Calculated properties

r2SCAN+rVV10 predicts that KSbSe2 (C2/c) has a computed band gap of 1.36 eV.

HSE06 predicts that MgS4Zn3 (P-43m) has a computed band gap of 3.57 eV. When Zn0.75Mg0.25S (alloy, P63mc) is measured, the band gap is 3.95 eV (film, 300 K, optical transmission).